Calculated properties

Cu4NbTi4W3 (No. 2), at 10 gigapascals
functional: PBEsol
DOS within ~0.4 eV of E_F: 0.631 states/eV per atom

Fe7Co5PtNi (P4mm)
functional: N12
DOS within ~0.4 eV of E_F: 1.038 states/eV per atom
spin polarization P close to the Fermi level: -66.83 %
largest atomic spin magnetic moment: 2.687 Bohr magnetons

CCr5Ge3 (No. 193)
functional: MVS
DOS within ~0.4 eV of E_F: 0.761 states/eV per atom
spin polarization P close to the Fermi level: 43.82 %
largest atomic spin magnetic moment: 2.323 Bohr magnetons

B4OsU (No. 65)
functional: OFR2
DOS within ~0.4 eV of E_F: 0.833 states/eV per atom

YbMnSb2 (P4/nmm), spins 90° spiral
functional: BLYP
remark: 4f moments left out
DOS within ~0.4 eV of E_F: 0.689 states/eV per atom
largest atomic spin magnetic moment: 3.441 Bohr magnetons
energy difference ΔE with respect to the FM-initialised solution: 5.764 meV per Mn atom
lab value: YbMnSb2 (orthorhombic Pnma): ordered moment 3.17 μB (single crystal, for Mn, single-crystal neutron diffraction)

Ag2AuCu5 (No. 74)
functional: PBEsol
DOS within ~0.4 eV of E_F: 0.272 states/eV per atom
relative energy E_rel (reference: Cmmm ordering): -9.341 meV/atom

Ta2MoAl7Co (Cm)
functional: vdW-DF2
DOS within ~0.4 eV of E_F: 0.472 states/eV per atom

Ge3NiY2 (No. 191), (11-20) plane strained biaxially by +3%
functional: vdW-DF-cx
DOS within ~0.4 eV of E_F: 0.406 states/eV per atom

IrTi2 (No. 227), (111) plane strained biaxially by +1.2%
functional: PBEsol
DOS within ~0.4 eV of E_F: 1.256 states/eV per atom
E_strain: 2.688 meV/atom
average in-plane normal stress (+ tensile, − compressive): 2.566 GPa

MoNbS8Ti2 (No. 25), +2% strain applied along the [100] axis
functional: r2SCAN+rVV10
DOS within ~0.4 eV of E_F: 0.390 states/eV per atom
E_strain: 3.593 meV/atom
stress along the uniaxial loading direction (positive for tension): 3.151 GPa

CrLaO4 (No. 88), magnetic moments reversed on every other (001) plane
functional: vdW-DF-cx
DOS within ~0.4 eV of E_F: 0.409 states/eV per atom
largest atomic spin magnetic moment: 0.838 Bohr magnetons

AsMnNi2 (No. 123), -2.4% biaxial strain parallel to (001), zero out-of-plane strain
functional: MS-B86bl
DOS within ~0.4 eV of E_F: 0.490 states/eV per atom
largest atomic spin magnetic moment: 3.074 Bohr magnetons

Se7TeTi4 (No. 156)
functional: LDA
DOS within ~0.4 eV of E_F: 0.427 states/eV per atom

NbMoCu2Al4 (C2)
functional: HSE06
DOS within ~0.4 eV of E_F: 0.389 states/eV per atom

PtS8SnTi2 (No. 10), (001) plane strained biaxially by -0.5%
functional: GFN1-xTB (tight binding)
remark: doubtful: it relaxed to a cell whose proportions differ from the given one's by over 8%
DOS within ~0.4 eV of E_F: 0.571 states/eV per atom
E_strain: 0.240 meV/atom
average in-plane normal stress (+ tensile, − compressive): -0.629 GPa

Ge3PbSi4Y6 (No. 1), (001) plane strained biaxially by -1.5%
functional: PBEsol
DOS within ~0.4 eV of E_F: 0.419 states/eV per atom
E_strain: 5.555 meV/atom
average in-plane normal stress (+ tensile, − compressive): -2.791 GPa

Au12Zn3Cu (Im-3m), +1.2% biaxial strain in the (001) plane
functional: r2SCAN
remark: doubtful: the k-mesh, or the interpolation on it, may be too coarse
DOS within ~0.4 eV of E_F: 0.309 states/eV per atom

Y3Co7Ni2 (R-3m)
functional: BEEF-vdW
DOS within ~0.4 eV of E_F: 1.173 states/eV per atom
spin polarization P close to the Fermi level: -53.35 %
largest atomic spin magnetic moment: 1.239 Bohr magnetons

Ti5Al11 (P4mm)
functional: BEEF-vdW
DOS within ~0.4 eV of E_F: 0.488 states/eV per atom

CuMn2O4 (No. 227), two-up, two-down spin sequence
functional: SOGGA11
DOS within ~0.4 eV of E_F: 0.710 states/eV per atom
largest atomic spin magnetic moment: 2.472 Bohr magnetons
energy difference ΔE with respect to the FM-initialised solution: 87.44 meV per Mn atom

Co3Fe2IrTi6 (No. 107), (110) plane strained biaxially by -3%
functional: PBEsol
DOS within ~0.4 eV of E_F: 0.931 states/eV per atom
spin polarization P close to the Fermi level: 14.56 %
largest atomic spin magnetic moment: 0.808 Bohr magnetons
E_strain: 17.36 meV/atom
average in-plane normal stress (+ tensile, − compressive): -7.006 GPa

Bi4SSe (No. 164)
functional: r2SCAN+rVV10
DOS within ~0.4 eV of E_F: 0.451 states/eV per atom

C2SiTi3 MAX phase
functional: HSEsol
DOS within ~0.4 eV of E_F: 0.244 states/eV per atom

In2B4PSb5 (P3m1), +1.5% biaxial strain in the (0001) plane
functional: r2SCAN+rVV10
DOS within ~0.4 eV of E_F: 0.314 states/eV per atom
average in-plane normal stress (+ tensile, − compressive): 2.577 GPa